Computed values

With PBEsol, we obtain for Mn3Ge [Pm-3n] an E_f of -0.09 eV atom⁻¹.

Calculations on MgLa2TiO6 [P2_1/c] with PBEsol yield a unit cell dimension a of 5.525 Å, a lattice parameter b of 5.575 Å and a c lattice constant of 9.569 Å. When MgLa2TiO6 (P21/c) is measured, a = 5.564 Å (powder XRD, on the paper's own axes).